Calculated properties

Boltzmann equation in PET-OMat, on a structure that the potential relaxed and DFT didn't run on V₅K₃O₁₄ (space group P1̄, #2), temperature: 300 finished: orientationally averaged κ_ph at room temperature from the BTE with MLIP force constants = 0.60 W/(m K), lattice thermal conductivity along the most conductive direction at room temperature from the Boltzmann transport equation with a machine-learned potential = 0.65 W/(m K), min. principal κ_L (300 K, BTE, MLIP) = 0.53 W/(m K), max/min LTC anisotropy at room temperature (MLIP-BTE) = 1.23, average isotopically pure lattice thermal conductivity at room temperature (BTE, machine-learning potential) = 0.60 W/(m K), avg. phonon linewidth/frequency (300 K, BTE, ML potential) = 5.12 %
r2SCAN meta-GGA run on Bi₂Dy₂Nd₂O₈BrCl (space group P4mm, #99) finished: compression modulus = 57 GPa
r2SCAN, for the best-conducting or the mean polarisation run on Bi₂La₅O₁₂ (space group C2/m, #12) finished: threshold energy for interband transitions to give ε″ = 1 (most conductive or averaged polarisation) = 2.75 eV, lowest plasmon excitation energy (polarization-averaged or polarized along the best-conducting direction) = 0.98 eV
r2SCAN's bands fitted to HSE06's (with spin-orbit coupling) run on NiGeS (space group P2₁3, #198), temperature: 600, bands: hse06, carriers: holes, doping: 19 finished: bandgap of the input band structure (HSE06 with SOC) = 0.22 eV
HSE06 hybrid DFT run on LaWN3 (space group R3c) finished: calculated E_gap = 2.03 eV [lab value: band gap = 1.2 eV (powder)]
G0W0 from r2SCAN run on Bi₂Zn₂K (space group I4/mmm, #139) finished: excited-electron lifetime at 2 eV from one-shot GW = 14.6 fs, G0W0 electron inelastic mean free path at 2 eV = 7.7 nm, G0W0 electron inelastic mean free path at 5 eV = 1.8 nm, G0W0 hole lifetime at 2 eV = 3.8 fs, hole IMFP at 2 eV (G0W0) = 2.0 nm
Boltzmann equation in PET-MAD, on a structure that the potential relaxed and DFT didn't run on SiPS (space group Pnma, #62), temperature: 300 finished: coherence fraction κ_C/κ_L at room temperature (MLIP, BTE) = 0.72 %, relative contribution of four-phonon processes to the scattering of heat-carrying modes at room temperature, from the Boltzmann transport equation with a machine-learned potential = 7.0 %, phonon mean free path at which the normalized cumulative κ_L reaches 0.5 (BTE with an MLFF, T = 300 K) = 63.9 nm, κ_L along a at room temperature (MLIP, BTE) = 4.84 W/(m K), κ_L along b at room temperature (BTE, MLIP) = 37.99 W/(m K), κ_L along c at room temperature (MLIP-BTE) = 9.00 W/(m K)
HSE06 hybrid DFT run on Al₂IrMg (space group P4₂/mnm, #136) finished: calculated E_gap = 0.00 eV
HSE06 hybrid DFT run on sulvanite-type TaCu₃Se₄ (space group P4̄3m, #215) finished: calculated E_gap = 2.54 eV [lab value: band gap = 2.36 eV (powder, optical measurement)]
r2SCAN+rVV10 run on Sn₃Te₂Se (space group Pnma, #62) finished: formation energy from the elements = -0.33 eV/atom
rev-vdW-DF2 run on BeBaSi (space group P4/nmm, #129) finished: formation energy from the elements = -0.22 eV/atom
r2SCAN meta-GGA run on (112̄4) BeTiGe surface (space group P6₃/mmc, #194) finished: work function = 4.42 eV
r2SCAN meta-GGA run on SrZnSbH (space group R-3m) finished: volume per atom = 23.6 A^3/atom
r2SCAN meta-GGA run on MnFeSi4 (space group Cmce) finished: maximum local magnetic moment = 1.32 μB, μ_0M = 0.00 T, FM stabilisation energy against the most favourable competing order = -5 meV per magnetic atom
r2SCAN meta-GGA run on BiScGeTe4 (space group Pnma) finished: net magnetization = 0.00 μ_B/atom
r2SCAN meta-GGA run on W₅O₁₂F₂ (space group Cmmm, #65) finished: E_coh = 6.26 eV/atom, density of states at the Fermi energy = 0.192 per eV per atom
r2SCAN meta-GGA run on Al₄ZnCdO₈ (space group F4̄3m, #216) finished: formation energy from the elements = -2.79 eV/atom
DFT (PBEsol) run on Ga₂Ni₂CoGe (space group Amm2, #38) finished: volume per atom = 13.6 A^3/atom
r2SCAN meta-GGA run on Tl3Sc3Te2Se4 (space group C2/m), (001) surface (remark: may be polar) finished: specific surface energy = 0.58 J/m2
r2SCAN meta-GGA run on CoTe₂ (space group Pnma, #62) finished: spin polarization of the current (negative for minority spin) = 0.00 %, minimum plasma frequency over all directions = 1.54 eV, max. eigenvalue of the ω_p tensor = 2.85 eV, ρλ figure of merit = 30.1 10⁻¹⁶ Ω m², resistivity–mean free path product along the most favorable axis = 20.9 10⁻¹⁶ Ω m², ρ_0λ along the worst transport axis = 52.3 10⁻¹⁶ Ω m²
HSE06 hybrid DFT run on GaPON₂ (space group C2/m, #12) finished: net magnetization = 0.00 μ_B/atom
r2SCAN+rVV10 run on (010) Cs₄Te₃S₃ surface (space group P2₁, #4) finished: specific surface energy = 0.25 J/m2
r2SCAN+U run on Ni₂K₂O₃ (space group P2₁/c, #14) finished: formation energy from the elements = -1.16 eV/atom
r2SCAN+rVV10 run on Al₂MgSiP₄ (space group Pmn2₁, #31) finished: lattice thermal conductivity κ_a at room temperature from r2SCAN BTE calculations = 34.53 W/(m K), κ_ph(300 K) parallel to b from the Peierls–Boltzmann equation at the r²SCAN level = 34.04 W/(m K), c-axis phonon thermal conductivity κ_ph at room temperature (Boltzmann transport equation, r²SCAN meta-GGA) = 34.81 W/(m K), r2SCAN BTE mean free path Λ_50 at 50% thermal conductivity accumulation at room temperature = 245.5 nm, isotope-pure κ_ph at room temperature, averaged over directions (BTE, r2SCAN) = 35.05 W/(m K), relative weight of four-phonon processes in the scattering of heat-conducting phonons at room temperature (r2SCAN Boltzmann transport) = 6.7 %